chalcopyrite InLiTe₂ was studied in PET-OMAD-S (machine-learned potential), where its E_form equals -0.58 eV/atom.
Within GGA-PBEsol, a neutral In-on-N antisite defect in rock-salt InN (32 atoms per supercell) (remark: doubtful) is found to have a density of states N(E) averaged over approximately E_F ± 0.4 eV of 0.225 states/eV per atom.
Within rev-vdW-DF2, Cu₃AgPt₂ in Amm2 (remark: doubtful: it includes the strain energy of another functional's geometry) is found to have an E_form of -0.04 eV/atom.
SnZrTi₂O₈ in I4̄ was studied in GGA-PBEsol, where its E_form equals -2.84 eV/atom.
NiCo₄Si₁₀ in R3̄m was studied in MACE-MPA-0 (machine-learned potential), where its incompressibility equals 188 GPa.
As measured, bulk RhGe (Pnma) has a band gap of 0 eV (a metal, no gap). Within DFT-LDA, a (001) slab of orthorhombic RhGe (6.5 Å thick layer) is found to have a calculated band gap of 0.00 eV.
CuCo in C2/m was studied in MEAM (force field), where its lowest Γ-point phonon frequency excluding acoustic modes (imaginary reported as negative) equals 139.8 1/cm.
Within DFT-LDA, a (112̄0) slab of AlScO₃ in R3̄ (10.0 Å thick layer) is found to have a surface energy of 1.78 J/m^2.